When NiAl (Pm-3m) is measured, the volume is 11.96 Å³/atom (diffraction). Within MACE-MPA-0 (machine-learned potential), nickel monoaluminide (NiAl) in P213 is found to have a volume per atom of 12.3 Å^3/atom.